Simulation summary

Zr3NbZn2 (Cmmm); r2SCAN meta-GGA; ΔH_f: -0.16 eV/atom
tetragonal AlBeGaSe4 (I-4, tetragonal); r2SCAN meta-GGA; ΔH_f: -0.89 eV/atom
VPtSi (P63/mmc); r2SCAN meta-GGA; ΔH_f: -0.69 eV/atom
monoclinic Br8Fe2KPb (C2/m, monoclinic); r²SCAN+U+rVV10; ΔH_f: -0.94 eV/atom
orthorhombic MgSiZn (Pnma, orthorhombic); r2SCAN meta-GGA; ΔH_f: -0.06 eV/atom
monoclinic AlIr2La2 (C2/c, monoclinic); r2SCAN meta-GGA; ΔH_f: -0.88 eV/atom
monoclinic As4K4Sr2Ti (Cc, monoclinic); r²SCAN+rVV10; ΔH_f: -0.97 eV/atom
TlCu2Se2 (I4/mmm); r2SCAN meta-GGA; ΔH_f: -0.32 eV/atom; vs measured: formation enthalpy = -118.6 kJ/mol (298 K, EMF of cells with a Cu+ solid electrolyte)
monoclinic Ba2GaGe (P21/m, monoclinic); r2SCAN meta-GGA; ΔH_f: -0.61 eV/atom
monoclinic Au3PSr6 (P21/c, monoclinic); r2SCAN meta-GGA; ΔH_f: -0.76 eV/atom
NaSmMgCl6 (P-31c); r²SCAN+rVV10; ΔH_f: -2.40 eV/atom
MnNi3 (Pmmn); r2SCAN meta-GGA; ΔH_f: -0.13 eV/atom
HfSbTe (Immm); r²SCAN+rVV10; ΔH_f: -0.76 eV/atom
rhombohedral Na8O18PbSi6 (R-3m, rhombohedral); r2SCAN meta-GGA; ΔH_f: -2.51 eV/atom
Cs2Ag2HgCl6 (R-3m); r²SCAN+rVV10; ΔH_f: -1.29 eV/atom
HfCoRuIn (F-43m); r2SCAN meta-GGA; ΔH_f: -0.37 eV/atom
Sr3Sm2UN6 (C2/m); r2SCAN meta-GGA; ΔH_f: -1.46 eV/atom
monoclinic Li2PaSc2Se6 (C2/m, monoclinic); r2SCAN meta-GGA; ΔH_f: -1.75 eV/atom
trigonal GaNi3Zn2 (P-3m1, trigonal); r2SCAN meta-GGA; ΔH_f: -0.30 eV/atom
orthorhombic AgAu2GeSr (Imm2, orthorhombic); r2SCAN meta-GGA; ΔH_f: -0.46 eV/atom
rhombohedral BaLi3N3Re (R-3, rhombohedral); r2SCAN meta-GGA; ΔH_f: -0.77 eV/atom
rhombohedral Ca2Mg2Ni15 (R-3m, rhombohedral); r2SCAN meta-GGA; ΔH_f: -0.07 eV/atom
monoclinic AlGe2LaO7 (P21/c, monoclinic); r2SCAN meta-GGA; ΔH_f: -2.66 eV/atom
monoclinic LaN6Pa3 (P21/m, monoclinic); r2SCAN meta-GGA; ΔH_f: -1.88 eV/atom
LaYCu2 (Amm2); r2SCAN meta-GGA; ΔH_f: -0.17 eV/atom
Mg3Pd2Ga (P4/mmm); r2SCAN meta-GGA; ΔH_f: -0.54 eV/atom
tetragonal CaIrPtSi2 (I-4m2, tetragonal); r2SCAN meta-GGA; ΔH_f: -0.98 eV/atom
rhombohedral Ir2PdSc4 (R-3m, rhombohedral); r2SCAN meta-GGA; ΔH_f: -0.98 eV/atom
Sr3Mn2TaO9 (P-3m1); r²SCAN+U; ΔH_f: -2.91 eV/atom
tetragonal InMg3Sr4 (P4/mmm, tetragonal); r2SCAN meta-GGA; ΔH_f: -0.18 eV/atom
monoclinic AgCu2F8Pd (C2/m, monoclinic); r²SCAN+U; ΔH_f: -1.61 eV/atom
monoclinic Ga2GePd8 (C2/m, monoclinic); r2SCAN meta-GGA; ΔH_f: -0.49 eV/atom